{"formula": "Ge3As2Te6", "sg": "R-3m", "xc": "HSE", "theoretical least direct gap [eV]": 0.39, "theoretical band gap with spin-orbit coupling [eV]": 0.13}
{"formula": "Cs3RbTe", "sg": "Pm-3m", "xc": "r²SCAN+rVV10", "formation energy [eV/atom]": -0.63}
{"formula": "V3Ni10Ga intermetallic", "sg": "C2/m", "xc": "r²SCAN", "remark": "the magnetic order is undecided", "largest atomic moment [μB]": 0.47, "magnetisation [T]": 0.00, "size of the spin polarisation at Fermi level [%]": 0.00}
{"formula": "thallous tungstate", "sg": "P-3m1", "case": "(0001) surface", "xc": "r²SCAN", "surface energy [J/m2]": 0.09}
{"formula": "ScNb4Ge3", "sg": "I4/mcm", "case": "(101) surface", "xc": "r²SCAN", "work function [eV]": 3.86}
{"formula": "lutetium cadmium sulfide (Lu2CdS4)", "sg": "Fd-3m", "xc": "r²SCAN", "formation energy [eV/atom]": -1.92}
{"formula": "magnesium hafnium nitride (MgHf3N4)", "sg": "P63/mmc", "xc": "r²SCAN", "elongation of the equilibrium shape": 1.11, "flatness of the equilibrium shape": 1, "share of the equilibrium shape on its main form of face [%]": 39, "mean surface energy of the equilibrium shape [J/m²]": 2.06, "formation energy of a 5 nm particle [eV per atom]": -1.621, "sphericity of the equilibrium shape": 0.95}
{"formula": "EuCuSb", "sg": "P63/mmc", "xc": "r²SCAN+rVV10", "density [g/cm³]": 7.74, "energy above competing phases [meV/atom]": -46, "cohesive energy [eV/atom]": 3.95, "states at Fermi level [per eV per atom]": 0.29}
{"formula": "IrGa2Al intermetallic", "sg": "P63/mmc", "xc": "r²SCAN", "theoretical band gap [eV]": 0.00}
{"formula": "manganese aluminum tin antimonide (Mn4AlSn2Sb2)", "sg": "P2/m", "xc": "r²SCAN", "largest atomic moment [μB]": 3.89, "magnetisation [T]": 0.00, "size of the spin polarisation at Fermi level [%]": 0.00}
{"formula": "potassium scandium tin sulfide (K2Sc4SnS8)", "sg": "C2/m", "xc": "r²SCAN+rVV10", "formation energy [eV/atom]": -1.88}
{"formula": "cesium hexaiodotellurate(IV)", "sg": "Fm-3m", "xc": "HSE", "theoretical band gap [eV]": 1.92, "expt.": "optical gap 1.59 eV (UV-vis reflectance)"}
{"formula": "SbAsSe3", "sg": "Pnma", "xc": "HSE06+D3", "theoretical least direct gap [eV]": 0.91, "theoretical band gap with spin-orbit coupling [eV]": 0.82, "density [g/cm³]": 5.97, "energy above competing phases [meV/atom]": 10}
{"formula": "Ru2MgCa3NaSi2", "sg": "P4/nmm", "xc": "a learned potential, on slabs that it relaxed and DFT didn't", "mean surface energy of the equilibrium shape, from slabs that a learned potential relaxed and DFT didn't [J/m²]": 0.52, "share of the equilibrium shape on its main form of face, from slabs that a learned potential relaxed and DFT didn't [%]": 69, "flatness of the equilibrium shape, from slabs that a learned potential relaxed and DFT didn't": 4.25, "elongation of the equilibrium shape, from slabs that a learned potential relaxed and DFT didn't": 1, "sphericity of the equilibrium shape, from slabs that a learned potential relaxed and DFT didn't": 0.66}
{"formula": "HfFeAl", "sg": "P-62m", "xc": "r²SCAN", "density [g/cm³]": 9.12, "energy above competing phases [meV/atom]": 125, "cohesive energy [eV/atom]": 5.15, "states at Fermi level [per eV per atom]": 0.85}
{"formula": "strontium titanium trioxide", "sg": "R-3", "xc": "r²SCAN+U+rVV10", "volume [Å³/atom]": 13.1, "expt.": "SrTiO3 (Pm-3m): volume 11.91 Å³/atom (diffraction)"}